DFT (PBEsol) gives C16 Zr2Ni a formation energy from the elements of -0.4 eV per atom. In the lab, it shows a formation enthalpy of -112 kJ/mol, or -0.386 eV/atom (powder, calorimetry).
MS1 gives hexagonal TaW2N3 (space group P6_3mc) a density of electronic states g(E) within roughly 0.4 eV on either side of the Fermi level of 0.658 states/eV per atom.
DFT (PBEsol) predicts that Pd3Al2GaO6 (space group C2/m) has a formation energy from the elements of -1.8 eV per atom.
DFT (r2SCAN) predicts that NiAs-type TiAs (space group P63/mmc) (at 2 GPa) has a ρ(300 K) of 33 uOhm cm.
PET-OMAD-S+D3(BJ) (machine-learned potential) predicts that tetragonal GaAl4Sb5 (space group I-4m2) has a polycrystalline shear modulus in the Voigt-Reuss-Hill approximation of 29.34 GPa, a Hill-averaged Young's modulus of 74.90 GPa, an elastic constant C11 of 100.9 GPa, an elastic constant C12 of 23.76 GPa, an elastic constant C13 of 42.95 GPa and an elastic constant C33 of 81.40 GPa.
PET-OMat-S (machine-learned potential) predicts that tetragonal OsGaTl (space group I4mm) has an incompressibility of 84 GPa.
vdW-DF2 gives monoclinic Ir3Al5 (space group P2/m) a density of electronic states g(E) within roughly 0.2 eV on either side of the Fermi level of 0.300 states/eV per atom.
hybrid DFT (HSE06) predicts that CuPtB2 (space group I-4m2) (at 4.5 GPa) has a density of electronic states g(E) within roughly 0.2 eV on either side of the Fermi level of 0.211 states/eV per atom and a ⟨vF⟩ of 9.452 10⁵ m/s.